Calculated properties

| Formula | Symmetry | System | Method | Remark | Result | measured |
|---|---|---|---|---|---|---|
| brannerite-type manganese metavanadate | C2/m | - | PBEsol | doubtful: the gap is so narrow that the bands may be crossed or inverted | calculated band gap 0.0 eV | band gap 1.31 eV (powder, diffuse reflectance) |
| SnGe2O6 | C2 | +2% biaxial strain in the (010) plane | PBE | doubtful | hole mass (harmonic mean over directions) 5.269 m_e | - |
| ordered W0.5Mo0.5 | Cmme | pressure: 12 GPa | PET-OMat-S (machine-learned potential) | - | volume 15 Å³ per atom | - |
| Ta2Nb2CN3 | P3m1 | - | PET-OMat-S (machine-learned potential) | - | lowest optical phonon at the zone centre (negative if imaginary) 87.65 cm⁻¹ | - |
| TiCoCu2 | P4mm | - | PBE | - | mean Fermi velocity 2.703 10⁵ m/s | - |
| TaHfSi2 | P2_1/m | lattice fixed to that of ZrHfSi2 | PBEsol | - | density of states within about 0.2 eV of the Fermi level 0.467 states/eV per atom | - |
| ordered Ge0.2Si0.8 | Cm | under biaxial strain of -0.5% in the (100) plane | PET-OMat-S (machine-learned potential) | - | volume 21 Å³ per atom | - |
| InGa2As3 | I-4m2 | -1.2% biaxial strain in the (001) plane | PET-OMAD-S (machine-learned potential) | - | energy relative to the unstrained cell 1.922 meV/atom; mean in-plane stress, positive in tension -1.046 GPa | - |